InGaAl4P6 (P3m1) | r²SCAN | theoretical band gap: 1.49 eV
AuScSSe (P3m1, No. 156), ultrathin sheet, 2 layers thick | HSE | theoretical band gap: 0.33 eV
Sb<sub>4</sub>Se<sub>3</sub>Te<sub>3</sub> (C2/m, No. 12), ultrathin sheet, 2 layers thick | r2SCAN+D4 | theoretical band gap: 0.54 eV [experiment: bulk Sb2Se1.5Te1.5 (alloy): optical gap = 0.09 eV (optical properties)]
SnBiSbTe4 (R3m), sheet, 1 layer | PBE0 | theoretical band gap: 1.48 eV
Ga<sub>2</sub>AlAs<sub>3</sub> (1 0 0) surface (I-4m2, No. 119), t<sub>film</sub> = 8.1 Å | HSEsol | theoretical band gap: 1.75 eV
VF<sub>4</sub> (vanadium tetrafluoride) (P2<sub>1</sub>/c, No. 14) | PBE+D3(BJ) | theoretical band gap: 0.50 eV
Lu<sub>3</sub>NbO<sub>7</sub> (Cmcm, No. 63) | GGA-PBE | theoretical band gap: 2.83 eV [experiment: Lu3NbO7 (alloy, Fm-3m): band gap = 3.8 eV (absorption edge in optical transmission)]
Te<sub>5</sub>Se (1 0 0) surface (C2, No. 5), t<sub>film</sub> = 11.8 Å | r2SCAN+rVV10 | theoretical band gap: 0.78 eV
2H-aluminum phosphide (10-10) surface, t<sub>film</sub> = 13.4 Å | HSE06@PBE | theoretical band gap: 2.49 eV [experiment: bulk AlP (zincblende, F-43m): band gap = 2.42 eV (300 K, indirect)]
ZnSnO<sub>3</sub> (zinc metastannate) (C2/m, No. 12), (0 0 1)-oriented surface, t<sub>film</sub> = 18.0 Å | HSE06@PBE | theoretical band gap: 2.71 eV [experiment: ZnSnO3 (phase not stated): band gap = 3.5 eV (1e+20 carriers per cm³)]
sphalerite-type cadmium selenide (1 1 0) surface, t<sub>film</sub> = 8.8 Å | HSEsol | theoretical band gap: 2.16 eV [experiment: bulk CdSe (zincblende, F-43m): band gap = 1.7 eV (300 K)]
Cs<sub>5</sub>Ca<sub>2</sub>As<sub>3</sub> (I4/mmm, No. 139) | PBEsol0 | theoretical band gap: 1.20 eV
β-Si3N4 (P63/m) | GLLB-SC | theoretical band gap: 7.07 eV [experiment: Si3N4 (amorphous): band gap = 5.0 eV (298 K)]
MgZnO<sub>2</sub> (11-20) surface (R3m, No. 160), t<sub>film</sub> = 4.8 Å | GGA-PBEsol | theoretical band gap: 2.03 eV [experiment: MgZnO2 (alloy, P63mc): band gap = 4.5 eV (film)]
Sn<sub>2</sub>SiGeO<sub>8</sub> (P1, No. 1) | HSE06@PBE | theoretical band gap: 3.95 eV
chalcostibite copper antimony disulfide | r2SCAN+D3(BJ) | theoretical band gap: 0.98 eV [experiment: band gap = 1.5 eV (direct, p-type)]